First-principles data

rhombohedral InGa3Sb3As [R3m], ε_[11-20] = -2%, uniaxial
functional: vdW-DF2
volume: 33 Å³ per atom

AlB2-type magnesium diboride
functional: vdW-DF3-opt2
elastic constant C13: 32.37 GPa
elastic constant C33: 269.4 GPa
elastic constant C44: 74.73 GPa
Poisson's ratio (Hill average): 0.176
longitudinal speed of sound in a polycrystal: 10.85 km/s
transverse speed of sound in a polycrystal: 6.803 km/s
observed: Poisson's ratio 0.183 (ceramic, resonant ultrasound spectroscopy)

Lu2TiNbO7 [Cmcm]
functional: hybrid DFT (HSE06)
calculated band gap: 2.9 eV

monoclinic Zn4SnGeO8 [C2/m]
functional: hybrid DFT (HSE06)
energy of formation: -1.6 eV per atom

SrAu2Ga2 [P4/nmm], at 4 GPa
functional: hybrid DFT (HSE06)
calculated band gap: 0.0 eV

cubic sodium metatantalate [Pm-3m]
functional: DFT-PBEsol
calculated smallest direct gap: 2.971 eV
observed: NaTaO3 (Pnma): optical gap 4.0 eV (at room temperature, from the onset of optical absorption)

tetragonal MnNi2P [P4/mmm]
functional: SOGGA11
net moment: 0.0 μB per atom

rhombohedral NaLu2NbO6 [R3], R3-ordered, unlike-pair fraction 25%
functional: hybrid DFT (HSE06)
lattice constant a: 5.627 Å
lattice constant c: 14.20 Å
density: 7.187 g/cm³
mean distance to the nearest neighbour: 2.063 Å

monoclinic CoPt3Fe4 [C2/m]
functional: SevenNet-l3i5 (machine-learned potential)
energy of formation: -0.1 eV per atom

rhombohedral Hf3ZrO8 [R-3m], pressure: 10 GPa
functional: DFT-PBEsol
mean electron mass: 0.93 electron masses

orthorhombic Cd4MgHgSe4Te2 [Pmm2], pressure: 3 GPa
functional: DFT (r2SCAN)
volume: 29 Å³ per atom

rhombohedral CuGa4MnSe8 [R3m]
functional: PBEsol+DMFT
largest lasting moment of a d shell in the paramagnet: 3.992 μB
largest instantaneous moment of a d shell: 4.104 μB

Pt6GaGe [I-42m]
functional: hybrid DFT (HSE06)
volume: 15 Å³ per atom

tetragonal Y2NbVO8 [I-4m2]
functional: DFT (r2SCAN)
energy of formation: -3.4 eV per atom

tetragonal HfMn2As2 [I4/mmm], (110) biaxial strain, ε = +1%
functional: PBEsol+DMFT
largest lasting moment of a d shell in the paramagnet: 0.493 μB
largest instantaneous moment of a d shell: 1.953 μB
mass enhancement of the quasiparticles: 1.517

monoclinic SrMnCl4 [P2/m], UUD spin structure
functional: hybrid DFT (HSE06)
largest spin moment on one atom: 4.589 μB
energy relative to the parallel start: -0.149 meV per Mn atom